Calculated properties

We ran r2SCAN+rVV10 on layered LiCoO2 [R-3m] and found that its cell volume per atom is 7.9 Å^3/atom. Experiment gives LiCoO2 (R-3m) a volume of 8.04 Å³/atom (298 K, diffraction). When ZnP₂ [I4₁22] is calculated with r2SCAN+rVV10, the cell volume per atom is 18.3 Å^3/atom. Measurements on ZnP2 (P43212) find a volume of 19.82 Å³/atom (diffraction). We ran r2SCAN meta-GGA on Pb₂TeO₅ [C2/c] and found that its cell volume per atom is 14.8 Å^3/atom. Measurements on Pb2TeO5 (C2/c) find a volume of 14.66 Å³/atom (diffraction). We ran r2SCAN meta-GGA on NaTbSiO4 [Pnma] and found that its cell volume per atom is 13.2 Å^3/atom. We ran r2SCAN+rVV10 on δ-YH2 [Fm-3m] and found that its cell volume per atom is 11.6 Å^3/atom. Experimentally, it has a volume of 12.02 Å³/atom (diffraction). We ran rev-vdW-DF2 on LuOI [P4/nmm] and found that its cell volume per atom is 22.8 Å^3/atom. Measurements on it find a volume of 22.80 Å³/atom (293 K, diffraction). When CsInSn₂Te₆ [P1] is calculated with r2SCAN meta-GGA, the cell volume per atom is 41.3 Å^3/atom. When SnSiO₄ [I4₁/a] is calculated with r2SCAN meta-GGA, the cell volume per atom is 9.7 Å^3/atom. When Li2ZnGa [R-3m] is calculated with r2SCAN+rVV10, the cell volume per atom is 14.1 Å^3/atom. We ran r2SCAN meta-GGA on ScSCl [Pmmn] and found that its cell volume per atom is 24.2 Å^3/atom. We ran optB86b-vdW on PbGe₃Se₄ [Pm] and found that its cell volume per atom is 24.6 Å^3/atom. When ZnAuPS₄ [I-4] is calculated with r2SCAN meta-GGA, the cell volume per atom is 21.7 Å^3/atom. When AlAsO₄ [I4₁md] is calculated with HSE06 hybrid DFT, the cell volume per atom is 8.9 Å^3/atom. As measured, AlAsO4 (P3121) has a volume of 13.61 Å³/atom (173 K, diffraction). When AgCrTe₂ [R3m] is calculated with r2SCAN+rVV10, the cell volume per atom is 25.8 Å^3/atom. We ran r2SCAN meta-GGA on CaAc2O3Te [C2/m] and found that its cell volume per atom is 22.2 Å^3/atom. We ran r2SCAN meta-GGA on KNa₇Be₄I₁₆ [Pm] and found that its cell volume per atom is 37.3 Å^3/atom. When half-Heusler ZrRhBi is calculated with rev-vdW-DF2, the cell volume per atom is 21.9 Å^3/atom. We ran r2SCAN meta-GGA on CoAsO4 [Cmmm] and found that its cell volume per atom is 8.9 Å^3/atom. We ran r2SCAN+rVV10 on CsAuF₃ [I4/mmm] and found that its cell volume per atom is 19.7 Å^3/atom. We ran r2SCAN meta-GGA on NbN [R-3m] and found that its cell volume per atom is 10.7 Å^3/atom. Measurements on NbN (Fm-3m) find a volume of 10.57 Å³/atom (diffraction). When K₂AlNbO₅ [P6₃/mmc] is calculated with r2SCAN meta-GGA, the cell volume per atom is 14.4 Å^3/atom. When HfZrH6 [Pm-3] is calculated with r2SCAN meta-GGA, the cell volume per atom is 7.0 Å^3/atom. We ran r2SCAN meta-GGA on MgPdPtSn₂ [P3m1] and found that its cell volume per atom is 19.8 Å^3/atom. We ran r2SCAN meta-GGA on Ruddlesden–Popper Li₂SrNb₂O₇ [I4/mmm] and found that its cell volume per atom is 11.8 Å^3/atom. As measured, Li2SrNb2O7 (I4/mmm) has a volume of 11.76 Å³/atom (diffraction).